CsMnFeN₂ (I4̄m2) was studied in DFT-r2SCAN, where its atomic volume equals 16.4 Å³/atom. In experiments on Rb2MoO4 (C2/m), the volume is 20.24 Å³/atom (diffraction). monoclinic dirubidium molybdate was studied in DFT-r2SCAN, where its atomic volume equals 20.2 Å³/atom. LaPt₂AlGe (P4/nmm) was studied in DFT-r2SCAN, where its atomic volume equals 19.6 Å³/atom. ThIBr (P6₃/mmc) was studied in r²SCAN+rVV10, where its atomic volume equals 33.3 Å³/atom. Within r²SCAN+rVV10, FeZrO3 (R-3) is found to have an atomic volume of 11.6 Å³/atom. As measured, Li5AlO4 (Pmmn) has a volume of 9.36 Å³/atom (diffraction). pentalithium aluminate (P222₁) was studied in DFT-r2SCAN, where its atomic volume equals 8.9 Å³/atom. Cs₂KOsO₆ (Fmm2) was studied in DFT-r2SCAN, where its atomic volume equals 18.7 Å³/atom. In experiments on Ce2CoIn8 (P4/mmm), the volume is 23.98 Å³/atom (diffraction). Within DFT-PBE, Ce₂CoIn₈ (P4/mmm) is found to have an atomic volume of 24.4 Å³/atom.